Calculated properties

NaLiSiS₃ (space group Pna2₁) was studied in r2SCAN+rVV10, where its average volume per atom equals 21.2 Å³/atom. Mn3FeBeB3 (space group Pm) was studied in r2SCAN, where its average volume per atom equals 8.6 Å³/atom. Within HSEsol, Ca2CuZn2P3 (space group P63/mmc) is found to have an average volume per atom of 18.4 Å³/atom. Experiment gives Ca2CuZn2P3 (P63/mmc) a volume of 19.04 Å³/atom (diffraction). MnFeGaGe₂ (space group P3m1) was studied in r2SCAN, where its average volume per atom equals 15.3 Å³/atom. Within r2SCAN+rVV10, Cd2Mn3S5 (space group R3m) is found to have an average volume per atom of 22.7 Å³/atom. Within r2SCAN, Ca2EuAlO5 (space group P4mm) is found to have an average volume per atom of 12.2 Å³/atom. Within r2SCAN+rVV10, Pb₄CuO₅ (space group P4) is found to have an average volume per atom of 20.8 Å³/atom. Within r2SCAN, NaSr2Fe2O6 (space group I4/mmm) is found to have an average volume per atom of 12.6 Å³/atom. Li₂BaSi (space group Pmmn) was studied in HSE06, where its average volume per atom equals 24.5 Å³/atom. Experimentally, Li2BaSi (Pmmn) has a volume of 25.00 Å³/atom (diffraction). Na3BO3 (space group P-1) was studied in r2SCAN, where its average volume per atom equals 11.7 Å³/atom. In experiments on Na3BO3 (P21/c), the volume is 12.18 Å³/atom (diffraction). Ra2FeRuO6 (space group R3m) was studied in r2SCAN+U, where its average volume per atom equals 13.5 Å³/atom. MnFeBeSi (space group F4̄3m) (non-spin-polarized) was studied in r2SCAN, where its average volume per atom equals 9.7 Å³/atom. HfPdGa₅ (space group P4/mmm) was studied in r2SCAN, where its average volume per atom equals 17.1 Å³/atom. Within r2SCAN, alpha-quartz-type FePO₄ is found to have an average volume per atom of 13.8 Å³/atom. In the lab, FePO4 (P3121) shows a volume of 13.66 Å³/atom (293 K, diffraction). NaLiGeO3 (space group C2) was studied in r2SCAN, where its average volume per atom equals 12.5 Å³/atom. LiMgBO₃ (space group C2/c) was studied in PBE0, where its average volume per atom equals 9.5 Å³/atom.